According to MACE-MPA-0 (machine-learned potential), RbCu4P3 (space group No. 166) has a min. optical phonon freq. at Γ (imag. as negative) of 58.96 cm^-1.
According to PBEsol, Mg2RhAu4 (space group No. 139) has a min. optical phonon freq. at Γ (imag. as negative) of 49.68 cm^-1, a ρ_ph(300 K) in the ab plane of 10.79 uOhm cm, a ρ_c (phonon-limited, 300 K) of 20.32 uOhm cm, a λ_ep of 0.205 and an electron mean free path (EMFP) at 300 K of 13.73 nm.
At the r2SCAN level, Sr2GeO4 (space group Ama2) (-2% biaxial strain in the (010) plane) shows a min. optical phonon freq. at Γ (imag. as negative) of 85.87 cm^-1, a mean electronic dielectric constant ε_∞ of 3.177 and a zero-frequency electronic refractive index (directional average) of 1.782.
According to CHGNet 0.3.0 (machine-learned potential), ordered Sn0.25Si0.75 (space group No. 166) (+3% biaxial strain in the (0001) plane, other dimensions held) has a min. optical phonon freq. at Γ (imag. as negative) of 40.21 cm^-1.
At the r2SCAN level, K4GaBr5 (space group No. 79) (+2% biaxial strain in the (001) plane) shows a min. optical phonon freq. at Γ (imag. as negative) of 29.92 cm^-1, a mean electronic dielectric constant ε_∞ of 2.803, a zero-frequency electronic refractive index (directional average) of 1.674 and a refractive index difference n_e − n_o of 0.020.
At the r²SCAN+D4 level, antifluorite lithia (+1.5% uniaxial strain along [001]) shows a min. optical phonon freq. at Γ (imag. as negative) of 454.6 cm^-1, a mean electronic dielectric constant ε_∞ of 2.737, a zero-frequency electronic refractive index (directional average) of 1.654 and a refractive index difference n_e − n_o of -0.001. In experiments on unstrained Li2O (Fm-3m), the electronic permittivity is 2.68 (infrared reflectivity). In experiments on unstrained Li2O (antifluorite (C1), Fm-3m), the refractive index is 1.644 (at 589 nm).
According to HSE12s, NiCu3 (space group No. 221) (on the lattice of NiPt3) (remark: doubtful) has a min. optical phonon freq. at Γ (imag. as negative) of 117.5 cm^-1.
According to MACE-MPA-0 (machine-learned potential), HfSn3Zr4O2 (space group No. 69) has a min. optical phonon freq. at Γ (imag. as negative) of -41.55 cm^-1.